DFT results

KLiNbCl6 (space group F-43m)
functional: SevenNet-l3i5 (machine-learned potential)
formation energy: -1.47 eV/atom

LaScAl2O6 (space group P21/c)
functional: GGA-PBE
lowest optical phonon at the zone centre (negative if imaginary): -111.8 cm⁻¹

chalcopyrite silver aluminum telluride, +2.25% biaxial strain in the (001) plane
functional: PBE+D3(BJ)
mean electron effective mass: 0.12 m_e

Ga5AlP5Sb (space group P3m1)
functional: vdW-DF
calculated band gap: 0.00 eV

MgZnGe2O6 (space group R3), on the lattice of MgZnSn2O6
functional: PW91
hole mass (harmonic mean over directions): 1.931 m_e

AlWN2 (space group P-3m1)
functional: GGA-PBE
density of states within about 0.2 eV of the Fermi level: 0.242 states/eV per atom
mean Fermi velocity: 7.199 10⁵ m/s

silica (space group I41/amd)
functional: HSE06@PBE
calculated smallest direct gap: 8.560 eV
experiment: SiO2 (P42/mnm): optical gap 8.75 eV (single crystal, 290 K, optical absorption threshold)

Al2AsSb (space group P3m1)
functional: DFT-LDA
remark: doubtful: the gap is so narrow that the bands may be inverted
mean electron effective mass: 0.09 m_e

Sc2AlIn3N6 (space group C2/m), +2.25% shear strain between [100] and [010]
functional: r²SCAN
mean distance to the nearest neighbour: 2.179 Å
shortest distance from Sc to its first shell of neighbours: 2.212 Å
longest distance from Sc to its first shell of neighbours: 2.272 Å

NaCl-type cerium antimonide, +2% biaxial strain in the (001) plane, other dimensions held
functional: DFT-LDA
mean Fermi velocity: 0.474 10⁵ m/s
largest spin moment on one atom: 1.121 μB
experiment: unstrained CeSb (Fm-3m): ordered moment 2.06 μB (for Ce)

TiWO5 (space group Pmc21)
functional: GGA-PBEsol
mean electron effective mass: 0.98 m_e

GeSi2N4 (space group P21/m)
functional: GFN1-xTB (tight binding)
mean electron effective mass: 0.98 m_e